DFT results

Task: estimate the MACE-MPA-0 (machine-learned potential) result for Al1 As5 Ga3 In3 P2 in #8.
Answer: formation energy -0.32 eV/atom

Task: estimate the r2SCAN result for Ni1 Pt3 Rh1 W1 in #63.
Answer: formation energy -0.15 eV/atom

Q: What does OFR2 give for Ca1 Ru1 Y2 in #123 (remark: doubtful: it includes the strain energy of another functional's geometry)?
A: The formation energy is -0.19 eV/atom.

Q: What does SevenNet-l3i5 (machine-learned potential) give for Al1 Cu1 Ni2 in #119?
A: The formation energy is -0.35 eV/atom.
Measurements on Al1 Cu1 Ni2 (alloy, Pm-3m) find a formation enthalpy of -155.6 kJ/mol, or -0.4032 eV/atom (high-temperature direct reaction calorimetry).